According to r2SCAN, AlNbWO7 (R3) has a theoretical smallest valence-to-conduction band separation at the same k-point of 4.42 eV.

At the r2SCAN level, MnCl (R-3m, No. 166) shows a maximum local magnetic moment of 4.19 μ_B, a J_s of 0.00 T and an energy gain of the FM state over the most stable alternative spin configuration of -324 meV per magnetic atom.

At the r²SCAN+rVV10 level, CsLiZn2Br6 (P1, No. 1) shows a formation energy from the elements of -1.40 eV/atom.

At the r2SCAN level, B2 LaMg (Pm-3m) shows a mean atomic volume of 31.5 Å3/atom. When LaMg (Pm-3m) is measured, the volume is 31.05 Å³/atom (diffraction).

At the r²SCAN+rVV10 level, NiFeO2(OH) (R3m, No. 160) shows a volumetric mass density of 4.90 g/cm^3, an energy relative to competing phases of 54 meV atom⁻¹ and a cohesive energy of the solid of 4.82 eV/atom.

According to r²SCAN+U, CdFeOCl3 (Cmcm, No. 63) has a volumetric mass density of 3.94 g/cm^3 and an energy relative to competing phases of 193 meV atom⁻¹.

According to r²SCAN+U, Mg4Ni2PtO8 (Pmmm, No. 47) has a total magnetic moment per atom of 0.00 Bohr magnetons per atom.

At the r2SCAN level, stannite Cu2CdSnS4 (I-42m) shows a mean atomic volume of 21.2 Å3/atom.

According to r2SCAN, Ra5Ag2O9 (I4/mmm, No. 139) has a relative contribution of oxygen p orbitals to the density of states at the Fermi energy of 75 %.

According to r2SCAN, FePd (Pmmm, No. 47) has a volumetric mass density of 9.82 g/cm^3, an energy relative to competing phases of 37 meV atom⁻¹, a cohesive energy of the solid of 4.47 eV/atom and a DOS at the Fermi level of 0.74 per eV per atom.

At the r2SCAN level, Fe3InSnS2 (R-3m, No. 166) shows a mean atomic volume of 16.9 Å3/atom.

At the PBE level, cubic Co3O4 shows a total magnetic moment per atom of 0.00 Bohr magnetons per atom.

At the r²SCAN+U+rVV10 level, Fe2PdBr8 (C2/m, No. 12) shows a theoretical bandgap of 1.36 eV.

At the r2SCAN level, Li3LuF6 (R3, No. 146) shows a volumetric mass density of 4.81 g/cm^3 and a cohesive energy of the solid of 5.03 eV/atom.

At the PBE level, NpB6 (Pm-3m) shows a total magnetic moment per atom of 0.00 Bohr magnetons per atom.

According to r2SCAN, CsLu2F7 (Cmmm) has a total magnetic moment per atom of 0.00 Bohr magnetons per atom.

According to r2SCAN, TlMnF3 (Pm-3m) has a maximum local magnetic moment of 4.22 μ_B, a J_s of 0.00 T and an energy gain of the FM state over the most stable alternative spin configuration of -41 meV per magnetic atom. Experimentally, TlMnF3 (Pm-3m) has an ordered moment of 4.9 μB (cubic perovskite, for Mn, 4.2 K, neutron diffraction).

At the r²SCAN+rVV10 level, AlSiO(OH)5 (P1, No. 1) shows a mean atomic volume of 6.6 Å3/atom.

According to r²SCAN+D4, (PH3S)(PH3Se) (P-1, No. 2) has a volumetric mass density of 1.94 g/cm^3.

According to r²SCAN+rVV10, cubic K2TeBr6 has a theoretical bandgap of 1.97 eV. In experiments on K2TeBr6 (P21/c), the optical gap is 2.17 eV (optical).

At the r²SCAN+rVV10 level, PtPaSe4 (P2/m, No. 10) shows a total magnetic moment per atom of 0.00 Bohr magnetons per atom.

At the r2SCAN level, Na4Si5N8 (Pba2, No. 32) shows a mean atomic volume of 10.9 Å3/atom.

According to r²SCAN+rVV10, AcSn2Br7 (Pmn21) has a formation energy from the elements of -1.42 eV/atom.

According to r2SCAN, ScPdCuAu (P4/nmm) has a mean atomic volume of 16.1 Å3/atom.